Computed values

compound & space group & case & theory & remark & result & experiment \\
\hline
Sb$_2$SSeI$_2$ & Pmc2$_1$ & 2D sheet, 1L & PBE+D3(BJ) & - & calculated lowest direct bandgap 1.751 eV & - \\
wolframite nickel(II) tungstate & - & - & DFT (PBE) & - & maximum local spin moment 1.583 μB & ordered moment = 2.25 μB (for Ni, by neutron diffraction, on a single crystal) \\
ordered Hf$_{0.5}$Ti$_{0.5}$O$_2$ & Pc & (010) face, thickness t = 4.9 Å & DFT-LDA & - & average nearest-neighbour interatomic distance 1.886 Å; separation of the film's two opposite outermost atomic planes 4.130 Å; min. internuclear distance 1.804 Å & - \\
FeB-type titanium monosilicide & Pnma & (100) face, thickness t = 9.7 Å & DFT (PBE) & - & DOS near E$_F$ (about ±0.2 eV) 0.559 states/eV per atom & - \\
LaCuOS (lanthanum copper oxysulfide) & P4/nmm & (100) face, thickness t = 8.0 Å & DFT (PBE) & - & valence band maximum below the vacuum level 4.0 eV & - \\
FeNi$_2$GaN & P4/mmm & - & DFT (PBE) & - & density 7.844 g/cm^3; average nearest-neighbour interatomic distance 2.050 Å; average distance between Fe and its 2 nearest neighbours 1.888 Å; average distance between Ni and its 2 nearest neighbours 1.898 Å & - \\
HfSnS$_4$ & Pc & (010) face, thickness t = 12.6 Å & DFT (PBEsol) & - & surface energy σ 0.5 J m⁻² & - \\
berlinite aluminium phosphate & - & - & r2SCAN meta-GGA & doubtful & hole effective mass (harmonic mean over directions) 3.928 mₑ & - \\
Cd$_2$ZnS$_2$Se & P3m1 & (11$\bar{2}$0) face, thickness t = 4.1 Å & HSE06@PBE & - & calculated electronic band gap 3.1 eV & - \\
Sn4SiGe3 & P3m1 & In substituting for Sn (next to 3 Ge and 1 Sn), under +3% of biaxial strain in the (0001) plane (on the ordered crystal's own axes), 25% In & DFT (PBEsol) & - & lattice constant a 4.414 Å; unit-cell edge length c 14.04 Å; average distance from the impurity site to the 4 nearest atoms 2.716 Å; lattice volume change on a per-atom basis 0.677 % & - \\
ordered Ge$_{1.5}$Si$_{1.5}$N$_4$ & P$\bar{6}$ & C$_{N}$ (next to 3 Ge), substituted fraction x = 1/16 & HSE06 hybrid DFT & doubtful & calculated largest eigenvalue gap in the neighborhood of the Fermi level 1.865 eV & - \\
zinc blende aluminium phosphide & - & neutral Al$_{P}$, P-rich limit, 54-atom supercell & MACE-MPA-0 (machine-learned potential) & - & formation energy 4.5 eV & - \\
ordered AlSe$_{0.5}$S$_{0.5}$ & P6$_3$mc & - & r²SCAN+D4 & - & electron band mass 0.50 mₑ & - \\
TlSbPBr & R3m & neutral Va$_{Sb}$, 28-atom simulation cell & DFT (PBEsol) & - & DOS near E$_F$ (about ±0.4 eV) 0.245 states/eV per atom & - \\
1T-tin(IV) selenide & - & 2D sheet, 1L & HSEsol & - & calculated lowest direct bandgap 1.764 eV & bulk SnSe2 (CdI2 type (C6), P-3m1): smallest direct gap = 1.62 eV (direct transition, optical absorption) \\
TaMoS$_3$Se & P3m1 & neutral Va$_{S}$ (site 2 of 3), 24-atom simulation cell & PBE+D3(BJ) & - & average outward movement of the atoms coordinating the defect site -0.020 Å; largest displacement of a host atom 0.047 Å & - \\
Si4Ge3Sn & Pm & under +0.75% of biaxial strain in the (100) plane (on the ordered crystal's own axes) & HSE06 hybrid DFT & - & calculated E$_{gap}$ (HOMO-LUMO) 0.056 eV & - \\
LaRuSi & P4/nmm & Sb$_{Si}$, substituted fraction x = 1/8 & r2SCAN meta-GGA & - & DOS near E$_F$ (about ±0.4 eV) 0.627 states/eV per atom & - \\
chalcopyrite magnesium silicon arsenide & - & - & HSE06+D3(BJ) & - & calculated largest eigenvalue gap in the neighborhood of the Fermi level 1.840 eV; calculated E$_{gap}$ (HOMO-LUMO) 1.840 eV & optical gap = 1.83 eV (at an unstated temperature) \\
GeSiN$_2$O & Cm & - & HSE06@PBE & - & calculated largest eigenvalue gap in the neighborhood of the Fermi level 4.926 eV; calculated E$_{gap}$ (HOMO-LUMO) 4.926 eV & - \\
CuInSSe & P3m1 & (11$\bar{2}$0) face, thickness t = 8.0 Å & MS2 & - & conduction band minimum below the vacuum level 4.4 eV & - \\
monoclinic gallium sesquisulfide & Cc & (010) face, thickness t = 9.8 Å & DFT (PBE) & - & average nearest-neighbour interatomic distance 2.266 Å; separation of the film's two opposite outermost atomic planes 9.564 Å; min. internuclear distance 2.196 Å & - \\
ordered In$_{0.25}$Ga$_{0.75}$As & P$\bar{4}$m2 & neutral In$_{i}$, pure-element reservoirs, 32-atom supercell & BLYP & doubtful: it includes the strain energy of another functional's geometry & formation energy 4.5 eV & - \\
ZnGeN2 & R3m & (11-20) surface, 4.8 Å film & DFT (PBE) & - & average nearest-neighbour interatomic distance 1.842 Å; separation of the film's two opposite outermost atomic planes 3.652 Å; min. internuclear distance 1.756 Å & - \\
In3Se2S & - & sheet & DFT (PBEsol) & - & valence band maximum below the vacuum level 6.1 eV & - \\
In$_2$AlAs$_3$ & I$\bar{4}$m2 & (100) face, thickness t = 8.4 Å & DFT (PBE) & - & conduction band minimum below the vacuum level 4.0 eV & - \\
PtPdNi$_2$Si$_2$ & P3m1 & (11$\bar{2}$0) face, thickness t = 5.8 Å & DFT-LDA & - & work function 5.2 eV & - \\
ordered Al$_{0.5}$InGa$_{0.5}$O$_3$ & R3 & - & DFT (PBEsol) & - & formation enthalpy -2.0 eV/atom & - \\
ordered AlAs$_{0.25}$Sb$_{0.75}$ & P$\bar{4}$3m & - & DFT (PBEsol) & - & lattice constant a 6.047 Å; density 4.117 g/cm^3; average nearest-neighbour interatomic distance 2.567 Å; average distance between Al and its 4 nearest neighbours 2.620 Å & - \\
Na4Ag4SeSTe2 & I4mm & - & DFT (PBEsol) & - & V/N 23 Å³/atom & - \\
SrAg$_2$AlSb & I4mm & (100) face, thickness t = 6.7 Å & DFT (PBE) & doubtful: it includes the strain energy of another functional's geometry & surface energy σ 0.8 J m⁻² & - \\
ordered Ge$_{0.5}$Sn$_{0.5}$O$_2$ & C2 & - & DFT (PBEsol) & - & formation enthalpy -1.5 eV/atom & - \\